{"formula": "Ba₂HfZrO₆", "sg": "No. 225", "xc": "r2SCAN", "remark": "without LO-TO splitting", "highest zone-center phonon frequency [cm-1]": 808}
{"formula": "Sr₂La₂O₅", "sg": "No. 166", "xc": "r2SCAN", "remark": "without LO-TO splitting", "highest zone-center phonon frequency [cm-1]": 481}
{"formula": "Ca₂GaTaO₆", "sg": "No. 14", "xc": "HSE06", "remark": "without LO-TO splitting", "highest zone-center phonon frequency [cm-1]": 838}
{"formula": "Y₂MgZrO₆", "sg": "No. 14", "xc": "r2SCANh", "remark": "without LO-TO splitting", "highest zone-center phonon frequency [cm-1]": 694}
{"formula": "BiSc₃Ti₅O₁₆", "sg": "No. 12", "xc": "r2SCAN", "remark": "without LO-TO splitting", "highest zone-center phonon frequency [cm-1]": 827}
{"formula": "wolframite-type InTaO₄", "xc": "r2SCAN", "remark": "without LO-TO splitting", "highest zone-center phonon frequency [cm-1]": 820, "experiment": "highest zone-centre phonon = 829 cm⁻¹ (powder, Raman scattering)"}
{"formula": "monoclinic LaTaO4", "sg": "P21/c", "xc": "r2SCAN", "remark": "without LO-TO splitting", "highest zone-center phonon frequency [cm-1]": 865, "experiment": "highest zone-centre phonon = 832 cm⁻¹ (polycrystal, 97.5% dense, infrared reflectivity fit)"}
{"formula": "Gd₂Hf₂O₇", "sg": "No. 227", "xc": "r2SCAN", "remark": "without LO-TO splitting", "highest zone-center phonon frequency [cm-1]": 791, "experiment": "highest zone-centre phonon = 767 cm⁻¹ (powder, Raman)"}
{"formula": "MgNiO₂", "sg": "No. 83", "xc": "HSE06", "remark": "without LO-TO splitting", "highest zone-center phonon frequency [cm-1]": 566}
{"formula": "pyrochlore Y₂Zr₂O₇", "xc": "r2SCAN", "remark": "without LO-TO splitting", "highest zone-center phonon frequency [cm-1]": 778}
{"formula": "ThZr₂O₆", "sg": "No. 12", "xc": "HSE06", "remark": "without LO-TO splitting", "highest zone-center phonon frequency [cm-1]": 729}
{"formula": "BeCo₂Al₆O₁₂", "sg": "No. 166", "xc": "r2SCAN+U", "remark": "without LO-TO splitting", "highest zone-center phonon frequency [cm-1]": 980}
{"formula": "Ba₃PaTa₅O₁₈", "sg": "No. 150", "xc": "r2SCAN", "remark": "without LO-TO splitting", "highest zone-center phonon frequency [cm-1]": 764}
{"formula": "Pb₅Hf₄ZrO₁₅", "sg": "No. 160", "xc": "r2SCAN", "remark": "without LO-TO splitting", "highest zone-center phonon frequency [cm-1]": 804}
{"formula": "CdSc₂Ga₄TiO₁₂", "sg": "No. 2", "xc": "r2SCAN", "remark": "without LO-TO splitting", "highest zone-center phonon frequency [cm-1]": 786}
{"formula": "Bi₂Al₄O₉", "sg": "No. 55", "xc": "r2SCAN", "remark": "without LO-TO splitting", "highest zone-center phonon frequency [cm-1]": 927, "experiment": "highest zone-centre phonon = 922 cm⁻¹ (powder, FTIR absorption peak)"}